crystal	space group	system	experimental value	functional	remark	result
Co(0001)/orthorhombic perovskite-type LaScO3(010)	-	-	-	r²SCAN+rVV10	this method failed a lab check: a work of adhesion's change between two substrates	work of separation 1.23 J m⁻²; Wad (capped at 2γ_metal) 1.23 J m⁻²; equilibrium contact angle 121 deg
RbS3	P-1	-	-	r²SCAN+rVV10 shifted to the HSE06 gap	-	α_dir(589 nm) 26 per μm
Zn2SnSiP4	I-4	Gd atom occupying a Zn lattice site, site 2c at 0 0.5 0.25, in the growth that favours it most	-	r²SCAN with HSE06 band edges	-	defect formation energy of the +1 charge state for EF at the valence band edge 1.18 eV
CsLiAuSb	R3m	197Au nuclear gamma resonance (NGR) spectrum	-	r²SCAN+rVV10	-	nuclear quadrupole splitting of Au 4.11 mm/s; EFG Vzz (Au) 38.8 ×10²¹ V/m²; EFG asymmetry parameter η at the Au site 0.00
MnN2Cl2	C2/m	-	-	r²SCAN + spin-orbit coupling	-	orbital moment per Mn atom for M ∥ [0.91 0 1] 0.005 μ_B; orbital moment per Mn atom for M ∥ [1 0 −0.37] 0.005 μ_B
FrRb2Au3Sb2	R-3m	-	-	r²SCAN+rVV10	-	EFG Vzz (Au) -44.7 ×10²¹ V/m²; EFG asymmetry parameter η at the Au site 0.12; absolute value of the nuclear quadrupole coupling constant of gold 591 MHz; highest nuclear quadrupole resonance frequency of gold 296 MHz
Ni2Pd3Cu3	Immm	-	-	r²SCAN + spin-orbit coupling	-	MAE per unit volume 0.44 MJ/m³; anisotropy energy E_ani 0.14 meV per magnetic atom; magnetic anisotropy field HK 4.6 T; hardness parameter κ 3.09; theoretical limit of the magnetic energy product (BH)_max 12 kJ/m³
Rb3Rh2O4	Cmcm	-	-	r²SCAN shifted to the HSE06 gap	-	α_dir(589 nm) 31 per μm
C12H14N2O2	P-1	-	-	r²SCAN+rVV10 shifted to the HSE06 gap	-	reciprocal dispersive power 8.4
ScZrAu2Ga2	P-6m2	197Au nuclear gamma resonance (NGR) spectrum	-	DFT (r2SCAN)	-	nuclear quadrupole splitting of Au 2.70 mm/s; EFG Vzz (Au) 25.5 ×10²¹ V/m²; EFG asymmetry parameter η at the Au site 0.00
RbTl3Mn2Cl9	P-3m1	-	-	DFT (r2SCAN)	-	spin wave stiffness parameter Dsw 63 meV Å²; micromagnetic exchange stiffness 0.51 pJ/m
Fe7Co	Pmmm	-	-	r²SCAN + spin-orbit coupling	-	MAE per unit volume 0.26 MJ/m³; anisotropy energy E_ani 0.019 meV per magnetic atom; magnetic anisotropy field HK 0.26 T; hardness parameter κ 0.23; theoretical limit of the magnetic energy product (BH)_max 476 kJ/m³
V4Ru3Ir	Pmmm	-	-	DFT (r2SCAN)	-	EFG Vzz (Ir) 4.78 ×10²¹ V/m²; EFG asymmetry parameter η at the Ir site 0.18; absolute value of the nuclear quadrupole coupling constant of iridium 94.3 MHz; highest nuclear quadrupole resonance frequency of iridium 47.4 MHz
RhPd2Pt2	C2/m	-	-	DFT (r2SCAN)	-	EFG Vzz (Rh) -0.40 ×10²¹ V/m²
Sr2Pd4AuAs3	P-4m2	-	-	DFT (r2SCAN)	-	absolute value of the nuclear quadrupole coupling constant of gold 140 MHz; highest nuclear quadrupole resonance frequency of gold 70.2 MHz
Ca2BiZrO6	R3	-	-	hybrid DFT (HSE06)	-	maximum magnitude of the atomic-sphere moment μ(O) 0.15 μ_B; maximum magnitude of the atomic-sphere moment μ(Bi) 0.12 μ_B
Ra3CoO5	I4/mcm	-	-	r²SCAN + spin-orbit coupling	-	MAE per unit volume 0.92 MJ/m³; anisotropy energy E_ani 0.96 meV per magnetic atom
Ba8ZnIn2	C2/m	-	-	DFT (r2SCAN)	-	EFG Vzz (Zn) -1.83 ×10²¹ V/m²; EFG asymmetry parameter η at the Zn site 0.60; absolute value of the nuclear quadrupole coupling constant of zinc 5.41 MHz; highest nuclear quadrupole resonance frequency of zinc 1.53 MHz; EFG Vzz (In) -7.18 ×10²¹ V/m²; EFG asymmetry parameter η at the In site 0.60
ceria (CeO2)	Fm-3m	on the r2SCAN structure	optical gap = 3.25 eV (from O 2p to Ce 4f states, at an unstated temperature, by diffuse reflectance)	G₀W₀@r²SCAN, plus r²SCAN's shift by spin-orbit coupling	-	calculated band gap 3.18 eV
NbIr2Cu	I4/mmm	-	-	DFT (r2SCAN)	-	EFG Vzz (Ir) 14.6 ×10²¹ V/m²; EFG asymmetry parameter η at the Ir site 0.00
Sn5TeS4	C2/m	conduction electrons	-	r²SCAN + spin-orbit coupling	The undoped crystal's own electrons and holes change the coefficient by 10 μV/K or more up to 10¹⁹ per cm³ at 300 K, up to 10²⁰ at 600 K and up to 10²⁰ at 900 K, and the second set's often at heavier doping and lower temperature too. Those values, of which some even have their sign reversed, hang on the gap, and on giving electrons and holes the same relaxation time. r2SCAN can close a real gap. HSE06 gives these bands no gap	Seebeck coefficient at 900 K and a carrier concentration of 1e+18 cm⁻³ 3 μV K⁻¹; Seebeck coefficient at 900 K and a carrier concentration of 1e+19 cm⁻³ -23 μV K⁻¹
Mn2Pd5Zn	Pbam	-	-	r²SCAN + spin-orbit coupling	-	MAE per unit volume 0.034 MJ/m³; anisotropy energy E_ani 0.012 meV per magnetic atom
LaCoN3	C2/m	-	-	r²SCAN shifted to the HSE06 gap	-	α_dir(589 nm) 20 per μm
ZrTi2Cu	Immm	-	-	DFT (r2SCAN)	-	absolute value of the nuclear quadrupole coupling constant of titanium 11.8 MHz; highest nuclear quadrupole resonance frequency of titanium 2.40 MHz; EFG Vzz (Cu) 1.08 ×10²¹ V/m²; EFG asymmetry parameter η at the Cu site 0.97; absolute value of the nuclear quadrupole coupling constant of copper 5.73 MHz; highest nuclear quadrupole resonance frequency of copper 3.28 MHz